Calculated properties

Formula & Symmetry & System & experiment & Functional & Remark & Result \\
\hline
MnP-type NiGe (0 1 0) & - & 8.6 Å thick & - & r2SCAN & - & work function 4.74 eV \\
HfSSe & - & neutral antisite S on the Se sublattice (S_Se) in a sheet, 36-atom supercell, elemental reference states & - & PBEsol & - & defect formation energy -0.44 eV \\
AuGa2 & Fm-3m & - & Debye temperature = 192 K (CaF2 type, calorimetric, from 1.4-4.2 K heat capacity, low-temperature calorimetry) & SevenNet-l3i5 (machine-learned potential) & - & longitudinal speed of sound in a polycrystal 2.830 km/s; transverse speed of sound in a polycrystal 0.659 km/s; elastic Debye temperature 82.51 K \\
Na-Sn compound Na3Sn & - & thin (100)-oriented layer, around 10 angstroms thick, outermost sodium swapped out for zirconium & - & r²SCAN+D3(BJ)+SOC & - & work function 3.05 eV \\
β-Sn3N4 (0001) & - & 8.7 Å thick & bulk Sn3N4 (γ, spinel, Fd-3m): band gap = 1.55 eV & SCAN & doubtful: the gap is so narrow that the bands may be crossed or inverted & calculated smallest direct gap 0.078 eV \\
orthorhombic ordered Ga0.5Al0.5As & Pmn21 & - & - & SCAN & doubtful: it includes the strain energy of another functional's geometry & energy of formation -0.48 eV per atom \\
trigonal lanthanum yttrium oxide LaYO3 (11-20) & P3m1 & 7.6 Å thick & - & LDA & - & ionization potential 4.52 eV \\
trigonal Mn-Co compound MnCo2 (0001) & P-3m1 & 17.9 Å thick & - & LDA & doubtful: it includes the strain energy of another functional's geometry & surface energy 2.75 J/m² \\
LiAlS2 & R3m & neutral Al vacancy, 28-atom cell & - & HSE06@PBE & doubtful & calculated widest gap near the Fermi level 1.481 eV \\
Ti2CGe MAX phase & P63/mmc & Al incorporated on the Ge sublattice (Al_Ge), with 25% aluminum & - & r2SCAN & - & density of states within about 0.4 eV of the Fermi level 0.385 states/eV per atom \\
rhombohedral Li-Mg-Pt compound LiMg2Pt & R-3m & neutral antisite Mg on the Li sublattice (Mg_Li), 32-atom simulation cell, +2% equibiaxial strain parallel to (111) & - & WC & - & density of states within about 0.4 eV of the Fermi level 0.355 states/eV per atom \\
trigonal cadmium zinc sulfide CdZn2S3 & P3m1 & neutral S vacancy (V_S) (site 4 of 6), 36-atom supercell, elemental reference states & - & MACE-MPA-0+D3(BJ) (machine-learned potential) & - & defect formation energy 2.35 eV \\
tetragonal ThOSe & P4/nmm & - & volume = 18.88 Å³/atom (100 K, diffraction) & PBEsol & - & volume 18.6 Å³ per atom \\
rhombohedral ordered Mg0.5Zn0.5O & R-3m & -3% biaxial strain in the (0001) plane ({111} of the parent cubic lattice) & - & PBEsol & - & lattice constant a 2.917 Å; lattice constant c 14.90 Å \\
orthorhombic hafnium platinum silicide HfPtSi2 (0 1 0) & Pmn21 & 22.8 Å thick & - & r2SCAN & - & work function 3.77 eV \\
rhombohedral scandium aluminum oxide ScAlO3 & R3c & Pb incorporated on the Al sublattice (Pb_Al), with 12.5% lead & - & PBEsol & - & lattice constant a 5.149 Å; lattice constant c 13.55 Å; mean distance from the doped site to its 6 nearest neighbours 2.262 Å; change in volume per atom 5.743 % \\